Simulation summary

Q: What does r2SCAN meta-GGA give for SnSi2 [P3m1]?
A: The computed largest energy gap near the Fermi level is 0.331 eV and the computed energy gap between occupied and unoccupied states is 0.331 eV.

As measured, Ga2O3 (C2/m) has a band gap of 4.6 eV (beta, monoclinic, powder, 300 K, diffuse reflectance).
Q: What does HSE06 hybrid DFT give for beta-gallium oxide [C2/m]?
A: The computed largest energy gap near the Fermi level is 4.106 eV and the computed energy gap between occupied and unoccupied states is 4.106 eV.